Calculated properties

formula; symmetry; case; functional; remark; result; expt.
PbCl4; C2/c; at 3 GPa; MACE-MPA-0+D3(BJ) (machine-learned potential); -; lowest optical-branch frequency at the BZ center (negative for an imaginary mode) 46.40 cm^-1; -
TeO3; No. 167; pressurized to 8 GPa; PET-OMat-S+D3(BJ) (machine-learned potential); -; mean atomic volume 11 Å^3/atom; TeO3 (R-3c) at ambient pressure: volume 11.35 Å³/atom (diffraction)
VInF3; No. 221; -3% (111) biaxial strain; PBEsol+DMFT; -; "largest paramagnetic-state d-shell local moment at long times 2.949 Bohr magnetons; largest equal-time local magnetic moment of any d shell 2.989 Bohr magnetons"; -
PbGe2Si3N8; No. 166; -; vdW-DF3-opt1; -; formation energy from the elements -0.4 eV per atom; -
LiGaSi2O6; C222; -; SCAN+rVV10; doubtful: it includes the strain energy of another functional's geometry; formation energy from the elements -2.8 eV per atom; -
ScTaAg8; P4/m; -; MACE-MPA-0 (machine-learned potential); -; formation energy from the elements 0.1 eV per atom; -
Ga3Al2AsSb4; No. 44; ε_[010] = +1.5%, uniaxial; evGW0@r2SCAN; -; theoretical smallest direct gap 1.002 eV; -
D022 NbAl3; -; -; rSCAN; -; density of electronic states g(E) within roughly 0.4 eV on either side of the Fermi level 0.155 states/eV per atom; -
Ti3MoSi2; No. 65; -; r²SCAN; -; mean atomic volume 15 Å^3/atom; -
MgCd2S3; No. 119; ε_[001] = +1.5%, uniaxial; PET-OMAD-S (machine-learned potential); -; "lattice thermal conductivity at 300 K, averaged over x, y and z 9.093 W m⁻¹ K⁻¹; lattice contribution to the thermal conductivity normal to the c axis at 300 K 9.711 W m⁻¹ K⁻¹; Tr(κ_L)/3 at 300 K with zero isotopic mass variance 9.340 W m⁻¹ K⁻¹"; -
Hg4SSe2Te; No. 123; -; r²SCAN; doubtful; formation energy from the elements -0.1 eV per atom; -
KNaMg2As2; No. 99; -; LDA; doubtful; "orientationally averaged electronic relative permittivity ε_r,∞ 7.736; static refractive index n(0) averaged over directions 2.781"; -
MgCdZnS3; No. 160; ε_[11-20] = -1%, uniaxial; GGA-PBEsol; -; "lowest optical-branch frequency at the BZ center (negative for an imaginary mode) 43.02 cm^-1; orientationally averaged electronic relative permittivity ε_r,∞ 5.423; static refractive index n(0) averaged over directions 2.329"; -
LiTlTiF6; P312; -; r2SCAN+rVV10; -; harmonic mean of the directional hole effective masses 1.305 mₑ; -
Ti2Ru2C3N; Cmmm; on the lattice of Ti2Nb2C3N; r²SCAN; -; theoretical energy band gap 0.0 eV; -
NaInS2; No. 164; -; r²SCAN; -; formation energy from the elements -1.1 eV per atom; -
Sc2Ge; No. 164; -; HSE06+D3(BJ); -; mean atomic volume 24 Å^3/atom; -
AgIn5S8; No. 111; -; GGA-PBEsol; -; mean atomic volume 25 Å^3/atom; -
HgCN2; No. 166; -; LDA; -; Θ_D (elastic) 214.0 K; -
Zr2InC; No. 160; -; PET-MAD-S 1.6 (machine-learned potential); -; "elastic stiffness c44 51.49 GPa; polycrystalline Poisson's ratio ν (Hill average) 0.238; polycrystalline longitudinal sound velocity 5.259 km s⁻¹; speed of sound (shear waves, polycrystal) 3.082 km s⁻¹; Θ_D (elastic) 384.6 K"; -
Ni6Zn2C; No. 225; -; HSE; -; "density of electronic states g(E) within roughly 0.2 eV on either side of the Fermi level 0.098 states/eV per atom; polycrystalline shear modulus in the Voigt-Reuss-Hill approximation 84.74 GPa; VRH Young's modulus 221.7 GPa; elastic stiffness c11 269.7 GPa; elastic stiffness c12 154.4 GPa; elastic stiffness c44 109.8 GPa"; -
Pd2Te; P63/mmc; -; GGA-PBEsol; -; lowest optical-branch frequency at the BZ center (negative for an imaginary mode) 81.12 cm^-1; -
stannite Ag2ZnSnS4; -; +0.5% (110) biaxial strain; GGA-PBEsol; without LO-TO splitting; ω_max(Γ) 328 cm^-1; -
FePt2Ni; No. 123; ε_biax = +1% in the (001) plane, all other strains zero; HSE03; without LO-TO splitting; ω_max(Γ) 222 cm^-1; -
Na2PtSe2; No. 36; ε_[010] = +2.4%, uniaxial; GGA-PBEsol; -; lowest optical-branch frequency at the BZ center (negative for an imaginary mode) 20.58 cm^-1; -
GaAl5P5As; Cm; +2% biaxial strain in the (001) plane; GGA-PBEsol; without LO-TO splitting; ω_max(Γ) 429 cm^-1; -
ZrNbSe2Te2; No. 10; -; HSE06+D3(BJ); -; lowest optical-branch frequency at the BZ center (negative for an imaginary mode) 103.5 cm^-1; -
Cu2GaBTe2Se2; No. 5; -; GGA-PBEsol; -; formation energy from the elements -0.1 eV per atom; -
C11b Ti2Pd; -; -; PET-OMAD-S (machine-learned potential); -; lowest optical-branch frequency at the BZ center (negative for an imaginary mode) 157.1 cm^-1; -
Cd5MgS4Se2; No. 164; -; PET-OMAD-S (machine-learned potential); -; K_0 74 GPa; -
SrLuO4; No. 8; -; r²SCAN; doubtful: a missing or small moment may come from starting with too little spin, or none; lowest optical-branch frequency at the BZ center (negative for an imaginary mode) 97.58 cm^-1; -
Sn4Se3Te; No. 166; -0.75% (0001) biaxial strain; PET-OMat-S (machine-learned potential); -; "E_strain 0.449 meV atom⁻¹; average of the two in-plane principal stresses (tension taken as positive) -0.348 GPa"; -